First-principles data

Within a learned potential, on a structure that the potential relaxed and DFT didn't, Y2PtSn [Fm-3m] is found to have a volume after relaxation with a machine-learning interatomic potential instead of DFT of 23.36 Å3/atom, a formation energy from a machine-learning potential on its own relaxed structure without DFT relaxation of -0.914 eV per atom and a MLP-predicted formation energy with respect to competing phases for a structure relaxed by the MLP only, without DFT of 181 meV/atom.
Within a learned potential, on a structure that the potential relaxed and DFT didn't, Al₂Cu₅Li₃Si₂ [#115] is found to have a volume after relaxation with a machine-learning interatomic potential instead of DFT of 12.41 Å3/atom, a formation energy from a machine-learning potential on its own relaxed structure without DFT relaxation of -0.200 eV per atom and a MLP-predicted formation energy with respect to competing phases for a structure relaxed by the MLP only, without DFT of 25 meV/atom.
Within a learned potential, on a structure that the potential relaxed and DFT didn't, Be₅Ni₁₅Ho₂₄ [#143] is found to have a volume after relaxation with a machine-learning interatomic potential instead of DFT of 20.41 Å3/atom, a formation energy from a machine-learning potential on its own relaxed structure without DFT relaxation of -0.284 eV per atom and a MLP-predicted formation energy with respect to competing phases for a structure relaxed by the MLP only, without DFT of 55 meV/atom.
Within a learned potential, on a structure that the potential relaxed and DFT didn't, Al₃BeNi₃ [#148] is found to have a volume after relaxation with a machine-learning interatomic potential instead of DFT of 11.42 Å3/atom, a formation energy from a machine-learning potential on its own relaxed structure without DFT relaxation of -0.522 eV per atom and a MLP-predicted formation energy with respect to competing phases for a structure relaxed by the MLP only, without DFT of 68 meV/atom.
Li3DyS3 [Pm] was studied in a learned potential, on a structure that the potential relaxed and DFT didn't, where its volume after relaxation with a machine-learning interatomic potential instead of DFT equals 19.08 Å3/atom, its formation energy from a machine-learning potential on its own relaxed structure without DFT relaxation equals -1.831 eV per atom and its MLP-predicted formation energy with respect to competing phases for a structure relaxed by the MLP only, without DFT equals 49 meV/atom.
NaMnF₃ (sodium manganese trifluoride) [#146] was studied in a learned potential, on a structure that the potential relaxed and DFT didn't, where its volume after relaxation with a machine-learning interatomic potential instead of DFT equals 13.07 Å3/atom, its formation energy from a machine-learning potential on its own relaxed structure without DFT relaxation equals -2.984 eV per atom and its MLP-predicted formation energy with respect to competing phases for a structure relaxed by the MLP only, without DFT equals 16 meV/atom. As measured, NaMnF3 (Pnma) has a volume of 12.76 Å³/atom (diffraction).
Within a learned potential, on a structure that the potential relaxed and DFT didn't, NiLi₂Si [#216] is found to have a volume after relaxation with a machine-learning interatomic potential instead of DFT of 11.46 Å3/atom, a formation energy from a machine-learning potential on its own relaxed structure without DFT relaxation of -0.338 eV per atom and a MLP-predicted formation energy with respect to competing phases for a structure relaxed by the MLP only, without DFT of 42 meV/atom.
Mn₂BaF₆ [#11] was studied in a learned potential, on a structure that the potential relaxed and DFT didn't, where its volume after relaxation with a machine-learning interatomic potential instead of DFT equals 15.86 Å3/atom, its formation energy from a machine-learning potential on its own relaxed structure without DFT relaxation equals -3.338 eV per atom and its MLP-predicted formation energy with respect to competing phases for a structure relaxed by the MLP only, without DFT equals 55 meV/atom.
AgNaF₄ [#2] was studied in a learned potential, on a structure that the potential relaxed and DFT didn't, where its volume after relaxation with a machine-learning interatomic potential instead of DFT equals 14.29 Å3/atom, its formation energy from a machine-learning potential on its own relaxed structure without DFT relaxation equals -1.702 eV per atom and its MLP-predicted formation energy with respect to competing phases for a structure relaxed by the MLP only, without DFT equals 23 meV/atom. Experiment gives AgNaF4 (I4/mcm) a volume of 13.50 Å³/atom (diffraction).
Within a learned potential, on a structure that the potential relaxed and DFT didn't, Tm3Zr2Al3 [Fmmm] is found to have a volume after relaxation with a machine-learning interatomic potential instead of DFT of 22.61 Å3/atom, a formation energy from a machine-learning potential on its own relaxed structure without DFT relaxation of -0.284 eV per atom and a MLP-predicted formation energy with respect to competing phases for a structure relaxed by the MLP only, without DFT of 105 meV/atom.
TiLa₂O₄S [#129] was studied in a learned potential, on a structure that the potential relaxed and DFT didn't, where its volume after relaxation with a machine-learning interatomic potential instead of DFT equals 15.27 Å3/atom, its formation energy from a machine-learning potential on its own relaxed structure without DFT relaxation equals -3.414 eV per atom and its MLP-predicted formation energy with respect to competing phases for a structure relaxed by the MLP only, without DFT equals 40 meV/atom.
Sc3Mn2Co4Sb5 [P-4] was studied in a learned potential, on a structure that the potential relaxed and DFT didn't, where its volume after relaxation with a machine-learning interatomic potential instead of DFT equals 18.96 Å3/atom, its formation energy from a machine-learning potential on its own relaxed structure without DFT relaxation equals -0.510 eV per atom and its MLP-predicted formation energy with respect to competing phases for a structure relaxed by the MLP only, without DFT equals 57 meV/atom.
Within a learned potential, on a structure that the potential relaxed and DFT didn't, LiNiBi [P63/mmc] is found to have a volume after relaxation with a machine-learning interatomic potential instead of DFT of 16.90 Å3/atom, a formation energy from a machine-learning potential on its own relaxed structure without DFT relaxation of -0.220 eV per atom and a MLP-predicted formation energy with respect to competing phases for a structure relaxed by the MLP only, without DFT of 77 meV/atom.
BiRhTb [#186] was studied in a learned potential, on a structure that the potential relaxed and DFT didn't, where its volume after relaxation with a machine-learning interatomic potential instead of DFT equals 22.24 Å3/atom, its formation energy from a machine-learning potential on its own relaxed structure without DFT relaxation equals -0.771 eV per atom and its MLP-predicted formation energy with respect to competing phases for a structure relaxed by the MLP only, without DFT equals 56 meV/atom.
TiSr₃O₅ [#5] was studied in a learned potential, on a structure that the potential relaxed and DFT didn't, where its volume after relaxation with a machine-learning interatomic potential instead of DFT equals 14.35 Å3/atom, its formation energy from a machine-learning potential on its own relaxed structure without DFT relaxation equals -3.293 eV per atom and its MLP-predicted formation energy with respect to competing phases for a structure relaxed by the MLP only, without DFT equals 25 meV/atom.
BeNaN [#64] was studied in a learned potential, on a structure that the potential relaxed and DFT didn't, where its volume after relaxation with a machine-learning interatomic potential instead of DFT equals 10.76 Å3/atom, its formation energy from a machine-learning potential on its own relaxed structure without DFT relaxation equals -0.713 eV per atom and its MLP-predicted formation energy with respect to competing phases for a structure relaxed by the MLP only, without DFT equals -27 meV/atom.